Simulation summary

As measured, WP (Pnma) has a volume of 14.39 Å³/atom (diffraction).
Q: What does PET-MAD-S 1.6 (machine-learned potential) give for WP [I41md]?
A: The cell volume per atom is 14 Å^3/atom.

Task: estimate the PW91 result for cubic CsBiO$_3$ [Pm$\bar{3}$m].
Answer: cell volume per atom 17 Å^3/atom

Q: What does r²SCAN give for orthorhombic WRe [Cmmm]?
A: The cell volume per atom is 15 Å^3/atom.

Q: What does LDA give for BaHf2O6Sr [Amm2] (biaxial ε∥ = -1%, (001) plane)?
A: The cell volume per atom is 14 Å^3/atom.